Mg2SnS4 (magnesium tin sulfide) in P-3m1, #164 by PBEsol -> effective mass of electrons 0.24 m_0
CaZnBiSb in I4/mmm, +1% biaxial strain in the (100) plane by r²SCAN -> density of electronic states g(E) within roughly 0.2 eV on either side of the Fermi level 0.123 states/eV per atom, strain energy Es 1.156 meV atom⁻¹, average in-plane normal stress (+ tensile, − compressive) 0.677 GPa
V2MoCrN4 (vanadium molybdenum chromium nitride) in P-6m2, #187 by LDA (remark: doubtful: it includes the strain energy of another functional's geometry) -> formation enthalpy -1.24 eV per atom
AgZn2ScSe4 in Pm by PET-OMat-S (machine-learned potential) -> formation enthalpy -0.81 eV per atom
Cu2InBSe4 in C2, #5 by r2SCAN0 -> median photon energy hν for optical transitions 6.707 eV
beta-Cr2N in P-31m, #162, at 12 gigapascals by r²SCAN -> density of electronic states g(E) within roughly 0.2 eV on either side of the Fermi level 1.000 states/eV per atom
Rb2PbBr4 in C2/m by PBEsol+D3 (remark: doubtful: it includes the strain energy of another functional's geometry) -> formation enthalpy -1.64 eV per atom
SnGe2O6 in P-31m, #162 by PBEsol (remark: doubtful: two programs disagree under PBEsol) -> directionally averaged hole effective mass (harmonic mean) 2.366 m_0
MgLa2TiO6 (magnesium lanthanum titanium oxide) in R-3, #148 by r²SCAN -> directionally averaged hole effective mass (harmonic mean) 1.111 m_0
Si3C2Sn in P3m1, #156, at 8 gigapascals by PBEsol -> mean atomic volume 14.3 Å³/atom
inverse perovskite Ca3SnO by LDA -> mean atomic volume 20.8 Å³/atom; vs experiment: volume = 22.59 Å³/atom (diffraction)
Cu3AgZn in C2/c by PET-OMat-S (machine-learned potential) -> K0 118 GPa
Sc2TeSe in Cm, #8 by mTASK -> density of electronic states g(E) within roughly 0.4 eV on either side of the Fermi level 0.515 states/eV per atom
intermetallic Ti3Mo2Al in P4/mmm, #123, at 8 gigapascals by PBEsol -> density of electronic states g(E) within roughly 0.2 eV on either side of the Fermi level 0.997 states/eV per atom
CrRu3 in Pm-3m by r2SCAN+SOC -> density of electronic states g(E) within roughly 0.2 eV on either side of the Fermi level 0.996 states/eV per atom
CO2 in P42/mnm, started as P42/mnm by r2SCAN+rVV10 (remark: doubtful) -> unit-cell edge length a 4.193 Å
Pb2ScBiSn2O9 in Cmmm, #65, lattice parameters set to Ba2ScBiSn2O9 values by r²SCAN -> median photon energy hν for optical transitions 5.833 eV
Cd6STe5 in P3m1 by HSE06 -> unit-cell edge length a 4.566 Å, cell parameter along the c axis 22.40 Å, density 5.520 g/cm³, average distance from each atom to its closest neighbor 2.766 Å
TiMnCrO6 (titanium manganese chromium oxide) in P312, #149, [0001]–[1-100] shear strain: +2.4% by PBEsol (remark: not the ground state) -> magnetization M 0.56 μ_B/atom
Pb4S3Se in Amm2 by rev-vdW-DF2 -> calculated Eg^dir 1.001 eV
intermetallic ThBi in P6_3/mmc, #194 by SOGGA11 (remark: without LO-TO splitting) -> highest Γ-point phonon frequency 125 1/cm
KAgO2 (potassium silver oxide) in Cmcm, #63 by PBEsol -> energy per atom referenced to the Pmmm structure -9.39 meV atom⁻¹
HfZr2CoNi2Al3 in Amm2, #38, biaxial ε∥ = -2%, (001) plane by PBEsol -> density of electronic states g(E) within roughly 0.2 eV on either side of the Fermi level 0.655 states/eV per atom, strain energy Es 8.604 meV atom⁻¹, average in-plane normal stress (+ tensile, − compressive) -4.748 GPa
SnGe2SiSe8 in P-4, #81 by r²SCAN -> optical absorption threshold at 10 per micron 2.466 eV, reflectivity R(λ = 589 nm) 26.66 %, index of refraction n for 589 nm light 3.135, optical constant k at λ = 589 nm 0.022, index of refraction n for 193 nm light 1.919, optical constant k at λ = 193 nm 1.874
SrCu3Si4O12 in Im-3, #204 by r²SCAN -> mean atomic volume 8.6 Å³/atom
intermetallic Ti3Mo4 in I4/mmm, #139, at 2.5 gigapascals by r²SCAN -> calculated band gap 0.00 eV
TaNb2WS8 (tantalum niobium tungsten sulfide) in Imm2, #44 by LDA (remark: doubtful: it includes the strain energy of another functional's geometry) -> formation enthalpy -1.24 eV per atom
VTi2Si3C6 in P3m1, #156, +2% [11-20] uniaxial strain by r2SCAN+rVV10 -> density of electronic states g(E) within roughly 0.4 eV on either side of the Fermi level 0.283 states/eV per atom, strain energy Es 4.276 meV atom⁻¹, uniaxial stress σ (positive in tension) 5.933 GPa
BaSnCu2P2 (barium tin copper phosphide) in P-3m1, #164 by SevenNet-0 (machine-learned potential) (remark: without LO-TO splitting) -> highest Γ-point phonon frequency 248 1/cm
Sc4In3Ge (scandium indium germanide) in Pmm2, #25 by r²SCAN -> density of electronic states g(E) within roughly 0.2 eV on either side of the Fermi level 0.796 states/eV per atom
SrTi2HfO6 in P4/mmm, at 6 GPa by r²SCAN -> unit-cell edge length a 3.841 Å, cell parameter along the c axis 7.584 Å, density 6.796 g/cm³, average distance from each atom to its closest neighbor 2.045 Å, d_min(Sr–first shell) 2.716 Å, maximum distance from Sr to its first-shell neighbors 2.874 Å
Rb2LiSbF6 in Fm-3m, #225 by rVV10 -> formation enthalpy -2.79 eV per atom